DFT results

strontium metavanadate (SrV₂O₆) [C2/m, monoclinic] by r2SCAN+rVV10 -> volume 11.8 Å³ per atom [experimental value: SrV2O6 (Pnma): volume = 12.49 Å³/atom (diffraction)]
Eu2Si2O7 [C2/m] by r²SCAN -> shear modulus 48 GPa, Young's modulus 130 GPa
Li₄OBr₂ [I4/mmm, tetragonal] by GGA-PBE -> volume 15.4 Å³ per atom
Li₂MgGa [Fm3̄m, cubic] by GGA-PBE -> net magnetic moment 0.00 μB per atom
Si₃ON₃H [Pm, monoclinic] by r²SCAN -> net magnetic moment 0.00 μB per atom
BaNiSb [P6₃/mmc, hexagonal] by r2SCAN+rVV10 (remark: the magnetic order is undecided) -> largest atomic moment 0.20 μB, magnetisation 0.04 T, size of the spin polarisation at Fermi level 57 %, lead of parallel spins over the best other order 4 meV per magnetic atom
VOBrCl [C2, monoclinic] by r2SCAN+rVV10 -> formation energy -1.82 eV per atom
Mn₂CrCl₆ [Pnnm, orthorhombic] by PBE, unrelaxed -> mean altermagnetic splitting in PBE 0.055 eV, largest altermagnetic splitting in PBE 0.28 eV, largest site moment in PBE 4.27 μB
ErPtGe [Pnma] by GGA-PBE (remark: 4f moments left out) -> net magnetic moment 0.00 μB per atom
Cs₂CoPdF₆ [P4/mmm, tetragonal] by r2SCAN+U -> largest atomic moment 2.63 μB, lead of parallel spins over the best other order -180 meV per magnetic atom
MnReCl6 [P-31m] by r2SCAN+U -> volume 27.4 Å³ per atom
La2O2Se [P-3m1] by r²SCAN -> bulk modulus 97 GPa
Sc6OsTe2 [P-62m] by r²SCAN -> net magnetic moment 0.00 μB per atom
Re₄Os₅Pd [Amm2, orthorhombic] by r²SCAN -> bulk modulus 395 GPa
KFeSi₂O₆ [P1, triclinic] by r2SCAN+U -> largest atomic moment 3.78 μB, magnetisation 0.00 T, lead of parallel spins over the best other order -121 meV per magnetic atom
NaAuTe [P6₃/mmc, hexagonal] by r2SCAN+rVV10 -> formation energy -0.57 eV per atom
Na2SnS3 [C2/m] by HSE -> calculated band gap 2.54 eV
NbBe2H9 [P-6] by r²SCAN -> net magnetic moment 0.00 μB per atom
SiC [Pbam] by r²SCAN -> density 3.16 g/cm³, energy above competing phases 57 meV/atom, cohesive energy 6.38 eV/atom [experimental value: SiC (phase not stated): cohesive energy = 295 kcal/mol (four-coordinate structure); SiC (α (6H), P63mc): density = 3.2 g/cm³]
NbCo₄Be₂Si₂ [P4/nmm, tetragonal] by r²SCAN -> net magnetic moment 0.00 μB per atom
TiFeBN [Cmcm] by r²SCAN -> formation energy -1.08 eV per atom
LiMnF4 [C2/m] by r²SCAN -> formation energy -2.98 eV per atom
Li3NiGa2 [P3m1] by r²SCAN -> net magnetic moment 0.00 μB per atom
Cs₂LaS₂ [R3̄m, rhombohedral] by r2SCAN+rVV10 -> density 3.70 g/cm³, energy above competing phases 34 meV/atom, cohesive energy 4.11 eV/atom, states at Fermi level 0.49 per eV per atom